Simulation summary

r2SCAN meta-GGA predicts that Y2Pd2O5 (yttrium palladium oxide) (P42/m) has a cell volume per atom of 12.5 A^3/atom. r2SCAN+D3(BJ) predicts that CdHg5S4Se2 (P1) has a cell volume per atom of 24.5 A^3/atom. DFT (PBEsol) gives BaLuCu2Ge2 (barium lutetium copper germanide) (P-3m1) a cell volume per atom of 20.9 A^3/atom. In experiments on NaAlSi (P4/nmm), the volume is 21.03 Å³/atom (diffraction). DFT-LDA predicts that NaAlSi (P4/nmm) has a cell volume per atom of 19.8 A^3/atom. r2SCAN meta-GGA gives Pd3CuGa2 intermetallic (P4/mmm) a cell volume per atom of 14.0 A^3/atom. SCAN+rVV10 gives Cd2HgSeTe2 (P1) a cell volume per atom of 32.2 A^3/atom. r2SCAN meta-GGA gives LaCuGe2Si (I4mm) a cell volume per atom of 19.0 A^3/atom. SCAN+rVV10 predicts that LaTi2InC (lanthanum titanium indium carbide) (P4/mmm) has a cell volume per atom of 19.7 A^3/atom. r2SCAN meta-GGA gives PbSnSSe (P2/m) ((010) in-plane biaxial strain of +0.8%) a cell volume per atom of 27.3 A^3/atom. OFR2 predicts that Zr2Ti (I4/mmm) has a cell volume per atom of 20.6 A^3/atom. DFT (PBEsol) predicts that Rb2ZrCl2Br4 (C2/m) has a cell volume per atom of 31.6 A^3/atom. In experiments on Cu2ZnSnS4 (I-4), the volume is 20.02 Å³/atom (293 K, diffraction). DFT (PBEsol) predicts that Cu2ZnSnS4 (I-42m) has a cell volume per atom of 19.4 A^3/atom. HSE06 hybrid DFT gives WZnAl2 intermetallic (Fmmm) a cell volume per atom of 14.7 A^3/atom. HSE03+SOC gives ordered CsK0.5Rb0.5S (P-4m2) a cell volume per atom of 41.5 A^3/atom. HSE06+D3(BJ) gives MgNb2O2F8 (C2/m) a cell volume per atom of 15.6 A^3/atom. r2SCAN meta-GGA predicts that Ga2AlAsTe3 (Cm) has a cell volume per atom of 28.9 A^3/atom.